Simulation summary

Task: estimate the GGA-PBEsol result for YFe4Si2 in Pnnm (remark: the magnetic order is undecided).
Answer: magnetic moment 0.00 μB per atom

Task: estimate the r²SCAN+rVV10 result for HfSiF8 in Pca2_1.
Answer: magnetic moment 0.00 μB per atom

Task: estimate the r²SCAN result for CrV2CN2 in P3m1.
Answer: magnetic moment 0.00 μB per atom

Task: estimate the r²SCAN result for NiTh4N4 in I4/mmm.
Answer: magnetic moment 0.00 μB per atom

Task: estimate the r²SCAN+rVV10 result for Mg2O(CN2) in R-3m.
Answer: magnetic moment 0.00 μB per atom

Q: What does r²SCAN+rVV10 give for BiSbF in P-1?
A: The magnetic moment is 0.00 μB per atom.

Task: estimate the r²SCAN result for BaMn3S4 in P3_121 (remark: the magnetic order is undecided).
Answer: magnetic moment 0.21 μB per atom

Task: estimate the GGA-PBEsol result for Fe2AlB2 MAB phase (remark: the magnetic order is undecided).
Answer: magnetic moment 0.47 μB per atom
Experimentally, it has a net moment of 0.48 μB/atom (at 2 K, by magnetometry, on a single crystal).

Q: What does r²SCAN give for Sr2SbF in P2_1/c?
A: The magnetic moment is 0.00 μB per atom.

Q: What does r²SCAN+rVV10 give for Cr2SnSe5 in Pca2_1?
A: The magnetic moment is 0.00 μB per atom.

Q: What does r²SCAN give for Ti6N in P-31c?
A: The magnetic moment is 0.00 μB per atom.

Task: estimate the r²SCAN+U result for CuO in P4_2/mmc.
Answer: magnetic moment 0.00 μB per atom

Q: What does r²SCAN+rVV10 give for Ag3AuTe2 in I4132?
A: The magnetic moment is 0.00 μB per atom.

Task: estimate the r²SCAN result for LiIr2B in P4/mmm.
Answer: magnetic moment 0.00 μB per atom

Task: estimate the r²SCAN result for Co3ZnGa3 in Pnma.
Answer: magnetic moment 0.00 μB per atom

Task: estimate the r²SCAN result for Ag2GaAlO4 in P21/m.
Answer: magnetic moment 0.00 μB per atom

Task: estimate the r²SCAN+U result for In3MoO6 in R3.
Answer: magnetic moment 0.00 μB per atom

Q: What does r²SCAN+U give for CaMn2F6 in Pbcn?
A: The magnetic moment is 0.00 μB per atom.

Q: What does r²SCAN give for NiMnTi2N4 in P4/mmm?
A: The magnetic moment is 0.00 μB per atom.

Task: estimate the r²SCAN+rVV10 result for CaAl2Te4 in P4/nbm.
Answer: magnetic moment 0.00 μB per atom

Task: estimate the r²SCAN+rVV10 result for TlAs in F-43m.
Answer: magnetic moment 0.00 μB per atom

Q: What does r²SCAN give for YSc4N5 in I4/m?
A: The magnetic moment is 0.00 μB per atom.

Q: What does r²SCAN+rVV10 give for Ta2WO7 in P2_1?
A: The magnetic moment is 0.00 μB per atom.

Q: What does r²SCAN+rVV10 give for FeTiAsSe2 in P2_1/m (remark: the magnetic order is undecided)?
A: The magnetic moment is 0.45 μB per atom.